Simulation summary

* monoclinic Sc₃AlN₄ (C2/m, monoclinic): PBEsol on HSE06 bands + SOC electron mobility averaged over all directions at 300 K 562.4 cm2/V·s, Tr(μh)/3 at T = 300 K 274.7 cm2/V·s
* monoclinic Mg₃ZnO₄ (C2/m, monoclinic), (010)-plane biaxial strain: -1.6%: PBEsol on HSE06 bands + SOC electron mobility averaged over all directions at 300 K 241.4 cm2/V·s, electron mobility (strain-plane average, 300 K) 245.1 cm2/V·s, μn (300 K, normal to strain plane) 234.0 cm2/V·s
* orthorhombic Ga₂AlNP₂ (Imm2, orthorhombic), (001)-plane biaxial strain: -1%: PBEsol on HSE06 bands + SOC electron mobility averaged over all directions at 300 K 1382 cm2/V·s, electron mobility (strain-plane average, 300 K) 1202 cm2/V·s, μn (300 K, normal to strain plane) 1742 cm2/V·s, Tr(μh)/3 at T = 300 K 177.5 cm2/V·s, μh,⊥ (⊥ to strained plane, T = 300 K) 84.56 cm2/V·s
* tetragonal MgHgS₂ (P4̄m2, tetragonal), -2% strain applied along the [100] axis: PBEsol on HSE06 bands + SOC electron mobility averaged over all directions at 300 K 200.7 cm2/V·s, electron mobility parallel to the applied stress at 300 K 190.0 cm2/V·s, average μe perpendicular to the stress direction at T = 300 K 206.0 cm2/V·s
* tetragonal ZnGeP₂ (P4̄m2, tetragonal): PBEsol on HSE06 bands + SOC (remark: doubtful) electron mobility averaged over all directions at 300 K 1524 cm2/V·s, basal-plane electron mobility at 300 K 1485 cm2/V·s, μe,∥c (300 K) 1602 cm2/V·s, Tr(μh)/3 at T = 300 K 354.1 cm2/V·s, hole mobility within the (001) plane at 300 K 343.5 cm2/V·s, μh (∥ c, 300 K) 375.3 cm2/V·s [lab value: ZnGeP2 (I-42d): hole mobility = 20 cm²/(V s) (1e+13 carriers per cm³, p-type), hole mobility = 20 cm²/(V s) (1e+11 carriers per cm³, 298 K); ZnGeP2 (chalcopyrite, I-42d): hole mobility = 20 cm²/(V s)]
* cubic MgTe (F4̄3m, cubic), (001)-plane biaxial strain: +2.4%: PBEsol on HSE06 bands + SOC electron mobility averaged over all directions at 300 K 422.5 cm2/V·s, electron mobility (strain-plane average, 300 K) 424.6 cm2/V·s, μn (300 K, normal to strain plane) 418.5 cm2/V·s, Tr(μh)/3 at T = 300 K 45.77 cm2/V·s, 300 K average hole mobility in the plane of the applied strain 38.26 cm2/V·s, μh,⊥ (⊥ to strained plane, T = 300 K) 60.78 cm2/V·s
* zinc-blende GaAs (F4̄3m, cubic), sheared by +0.75% between the [110] and [001] axes: PBEsol on HSE06 bands + SOC electron mobility averaged over all directions at 300 K 9531 cm2/V·s, Tr(μh)/3 at T = 300 K 463.4 cm2/V·s [lab value: unstrained GaAs (F-43m): hole mobility = 400 cm²/(V s) (bulk); unstrained GaAs (ZnS type, F-43m): electron mobility = 8500 cm²/(V s)]
* trigonal Ga₂AlPAs₂ (P3m1, trigonal), at 8 GPa: PBEsol on HSE06 bands + SOC electron mobility averaged over all directions at 300 K 376.7 cm2/V·s, basal-plane electron mobility at 300 K 390.3 cm2/V·s, μe,∥c (300 K) 349.5 cm2/V·s, Tr(μh)/3 at T = 300 K 640.1 cm2/V·s, hole mobility within the (001) plane at 300 K 869.9 cm2/V·s, μh (∥ c, 300 K) 180.7 cm2/V·s
* Sc3InN4 (Pm-3m): PBEsol on HSE06 bands + SOC electron mobility averaged over all directions at 300 K 348.6 cm2/V·s, electron mobility parallel to the applied stress at 300 K 348.6 cm2/V·s, average μe perpendicular to the stress direction at T = 300 K 348.6 cm2/V·s, Tr(μh)/3 at T = 300 K 213.8 cm2/V·s, longitudinal hole mobility μh (along the stress, T = 300 K) 213.8 cm2/V·s, average hole mobility perpendicular to the stress at 300 K 213.8 cm2/V·s
* tetragonal BeS (P4₂/mnm, tetragonal): PBEsol on HSE06 bands + SOC electron mobility averaged over all directions at 300 K 393.8 cm2/V·s, basal-plane electron mobility at 300 K 415.3 cm2/V·s, μe,∥c (300 K) 350.6 cm2/V·s, Tr(μh)/3 at T = 300 K 110.1 cm2/V·s, hole mobility within the (001) plane at 300 K 125.0 cm2/V·s, μh (∥ c, 300 K) 80.16 cm2/V·s
* MgZn2S3 (I-4m2): PBEsol on HSE06 bands + SOC (remark: doubtful) electron mobility averaged over all directions at 300 K 340.1 cm2/V·s, basal-plane electron mobility at 300 K 337.5 cm2/V·s, μe,∥c (300 K) 345.2 cm2/V·s, Tr(μh)/3 at T = 300 K 24.53 cm2/V·s, hole mobility within the (001) plane at 300 K 25.01 cm2/V·s, μh (∥ c, 300 K) 23.56 cm2/V·s
* tetragonal GaAl₂P₃ (I4̄m2, tetragonal): PBEsol on HSE06 bands + SOC electron mobility averaged over all directions at 300 K 438.9 cm2/V·s, basal-plane electron mobility at 300 K 413.1 cm2/V·s, μe,∥c (300 K) 490.7 cm2/V·s, Tr(μh)/3 at T = 300 K 139.4 cm2/V·s, hole mobility within the (001) plane at 300 K 140.0 cm2/V·s, μh (∥ c, 300 K) 138.3 cm2/V·s
* tetragonal B₂PAs (P4̄m2, tetragonal), -3.6% strain applied along the [100] axis: PBEsol on HSE06 bands + SOC (remark: doubtful) electron mobility averaged over all directions at 300 K 848.1 cm2/V·s, electron mobility parallel to the applied stress at 300 K 571.7 cm2/V·s, average μe perpendicular to the stress direction at T = 300 K 986.4 cm2/V·s, Tr(μh)/3 at T = 300 K 3141 cm2/V·s, longitudinal hole mobility μh (along the stress, T = 300 K) 5691 cm2/V·s, average hole mobility perpendicular to the stress at 300 K 1867 cm2/V·s
* monoclinic AsNO (Cc, monoclinic): PBEsol on HSE06 bands + SOC electron mobility averaged over all directions at 300 K 95.32 cm2/V·s
* trigonal GaAlN₂ (P3m1, trigonal), (101̄0)-plane biaxial strain: +2.4%: PBEsol on HSE06 bands + SOC electron mobility averaged over all directions at 300 K 1271 cm2/V·s, electron mobility (strain-plane average, 300 K) 1291 cm2/V·s, μn (300 K, normal to strain plane) 1231 cm2/V·s, Tr(μh)/3 at T = 300 K 97.24 cm2/V·s, 300 K average hole mobility in the plane of the applied strain 38.79 cm2/V·s, μh,⊥ (⊥ to strained plane, T = 300 K) 214.2 cm2/V·s [lab value: Al0.5Ga0.5N (alloy, P63mc): electron mobility = 33.6 cm²/(V s) (film, doped, 1.4e+18 carriers per cm³, 295 K, Hall mobility, van der Pauw Hall effect); Al0.5Ga0.5N (alloy, wurtzite, P63mc): hole mobility = 2.7 cm²/(V s) (film, 2.2e+17 carriers per cm³, p-type, Mg-doped, on AlN/sapphire template)]
* 2H-MoTe₂, +1.5% strain applied along the [11̄00] axis: PBEsol on HSE06 bands + SOC electron mobility averaged over all directions at 300 K 167.4 cm2/V·s, electron mobility parallel to the applied stress at 300 K 137.5 cm2/V·s, average μe perpendicular to the stress direction at T = 300 K 182.4 cm2/V·s, Tr(μh)/3 at T = 300 K 83.50 cm2/V·s, longitudinal hole mobility μh (along the stress, T = 300 K) 111.4 cm2/V·s, average hole mobility perpendicular to the stress at 300 K 69.57 cm2/V·s
* AlBNAs (Amm2): PBEsol on HSE06 bands + SOC electron mobility averaged over all directions at 300 K 147.8 cm2/V·s, Tr(μh)/3 at T = 300 K 100.4 cm2/V·s
* tetragonal InAl₂BN₄ (P4̄2m, tetragonal), (001)-plane biaxial strain: +2%: PBEsol on HSE06 bands + SOC electron mobility averaged over all directions at 300 K 754.1 cm2/V·s, electron mobility (strain-plane average, 300 K) 849.6 cm2/V·s, μn (300 K, normal to strain plane) 563.1 cm2/V·s, Tr(μh)/3 at T = 300 K 199.9 cm2/V·s, 300 K average hole mobility in the plane of the applied strain 121.0 cm2/V·s, μh,⊥ (⊥ to strained plane, T = 300 K) 357.8 cm2/V·s
* LiZnPSe4 (I-4): PBEsol on HSE06 bands + SOC electron mobility averaged over all directions at 300 K 21.44 cm2/V·s, basal-plane electron mobility at 300 K 18.94 cm2/V·s, μe,∥c (300 K) 26.43 cm2/V·s, Tr(μh)/3 at T = 300 K 27.96 cm2/V·s, hole mobility within the (001) plane at 300 K 29.12 cm2/V·s, μh (∥ c, 300 K) 25.66 cm2/V·s
* trigonal NaLiMgTe₂ (P3m1, trigonal): PBEsol on HSE06 bands + SOC electron mobility averaged over all directions at 300 K 186.5 cm2/V·s, basal-plane electron mobility at 300 K 200.9 cm2/V·s, μe,∥c (300 K) 157.8 cm2/V·s, Tr(μh)/3 at T = 300 K 16.03 cm2/V·s, hole mobility within the (001) plane at 300 K 21.87 cm2/V·s, μh (∥ c, 300 K) 4.368 cm2/V·s
* hexagonal LiBa₂AgSb₂ (P6̄m2, hexagonal): PBEsol on HSE06 bands + SOC electron mobility averaged over all directions at 300 K 99.51 cm2/V·s, basal-plane electron mobility at 300 K 127.6 cm2/V·s, μe,∥c (300 K) 43.38 cm2/V·s, Tr(μh)/3 at T = 300 K 441.9 cm2/V·s, hole mobility within the (001) plane at 300 K 587.6 cm2/V·s, μh (∥ c, 300 K) 150.6 cm2/V·s
* wurtzite ZnSe (P6₃mc, hexagonal), +1% strain applied along the [11̄00] axis: PBEsol on HSE06 bands + SOC electron mobility averaged over all directions at 300 K 726.3 cm2/V·s, electron mobility parallel to the applied stress at 300 K 715.0 cm2/V·s, average μe perpendicular to the stress direction at T = 300 K 731.9 cm2/V·s, Tr(μh)/3 at T = 300 K 63.90 cm2/V·s, longitudinal hole mobility μh (along the stress, T = 300 K) 51.26 cm2/V·s, average hole mobility perpendicular to the stress at 300 K 70.23 cm2/V·s [lab value: unstrained ZnSe (zincblende, F-43m): electron mobility = 530 cm²/(V s) (298 K), hole mobility = 28 cm²/(V s) (300 K, intrinsic)]
* monoclinic Mg₃CdO₄ (C2/m, monoclinic): PBEsol on HSE06 bands + SOC electron mobility averaged over all directions at 300 K 206.3 cm2/V·s
* orthorhombic SnS (Cmc2₁, orthorhombic): PBEsol on HSE06 bands + SOC electron mobility averaged over all directions at 300 K 141.7 cm2/V·s, electron mobility (strain-plane average, 300 K) 177.3 cm2/V·s, μn (300 K, normal to strain plane) 70.41 cm2/V·s, Tr(μh)/3 at T = 300 K 145.4 cm2/V·s, 300 K average hole mobility in the plane of the applied strain 101.0 cm2/V·s, μh,⊥ (⊥ to strained plane, T = 300 K) 234.4 cm2/V·s [lab value: SnS (Pnma): electron mobility = 92 cm²/(V s) (single crystal, 1.7e+18 carriers per cm³, 298 K, n-type, S-deficient SnS1-x (Sn:S about 1:0.96)), hole mobility = 90 cm²/(V s) (single crystal, 1e+18 carriers per cm³, 300 K, p-type)]